KCaZrTaO<sub>6</sub> in F-43m, at 8 GPa | HSE06@PBE | calculated band gap: 4.69 eV
NaBr in Cmcm | GLLB-SC | CBM effective mass: 0.39 mₑ
B<sub>2</sub>NAs in Cm | PBE | mass density: 4.206 g cm⁻³ | average nearest-neighbor distance ⟨d<sub>NN</sub>⟩: 1.649 Å | lattice parameter a: 6.183 Å | unit-cell parameter b: 2.796 Å | unit-cell parameter c: 5.154 Å | ∠(a, c) of the conventional cell: 101.6 °
Heusler MnNi2Ge in Fm-3m | r2SCAN | electronic density of states near the Fermi level (within about 0.2 eV): 0.519 states/eV per atom | mean Fermi velocity ⟨v<sub>F</sub>⟩: 5.128 10⁵ m/s | degree of spin polarisation around E<sub>F</sub>: -21.21 % | largest local spin magnetic moment μ<sub>spin</sub>: 3.716 μ_B
Cd<sub>3</sub>TeS<sub>2</sub> in Cmc2<sub>1</sub>, under uniaxial strain of +2.4% in the [100] direction | PBEsol | atomic volume: 27.8 Å³ per atom
V<sub>4</sub>CrN<sub>5</sub> in I4/m | r2SCAN | magnetic moment per atom: 0.28 μB/atom
CuAu-ordered GaP<sub>0.5</sub>As<sub>0.5</sub> | PET-OMAD-S (machine-learned potential) (remark: without LO-TO splitting) | highest optical phonon frequency at Γ: 340 1/cm
novgorodovaite (CaCH<sub>2</sub>O<sub>3</sub>Cl), -2% equibiaxial strain in (001) | PET-MAD-S 1.6 (machine-learned potential) | E(ε) − E(0): 4.395 meV/atom | avg. in-plane stress (+ = tension): -3.049 GPa
TaWN<sub>2</sub> in P-3m1 | LDA | calculated band gap: 0.00 eV
GeSb<sub>2</sub>Te<sub>4</sub>, two-dimensional structure, -1% uniaxial strain along the shortest lattice vector | PBE | ionisation energy: 4.92 eV
SrPbZr2O6 in Pmm2, -0.8% biaxial strain in the (010) plane | GW (G0W0@PBEsol) | calculated band gap: 4.36 eV
B<sub>6</sub>N<sub>5</sub>P in R32, at 4 GPa | optB88-vdW | calculated band gap: 1.70 eV
Fe2Ni in Cmcm | SevenNet-l3i5 (machine-learned potential) | bulk modulus B<sub>0</sub>: 191 GPa; vs measured: Fe2Ni (alloy, Fm-3m): bulk modulus 101.6 GPa (298 K, adiabatic)
LaYAl2O6 in R32, -3% uniaxial strain along [0001], other dimensions held | PBE | average nearest-neighbor distance ⟨d<sub>NN</sub>⟩: 1.988 Å | minimum distance from La to its nearest neighbors: 2.404 Å | maximum first-shell La–neighbour separation r<sub>max</sub>: 2.404 Å
ordered Sn<sub>0.5</sub>Ge<sub>0.5</sub> in P6<sub>3</sub>mc | PET-OMAD-S (machine-learned potential) | bulk modulus B<sub>0</sub>: 48 GPa
HfGe<sub>2</sub>SiO<sub>8</sub> in C2/m | vdW-DF-C09 | calculated smallest valence-to-conduction band gap at the same k-point: 2.234 eV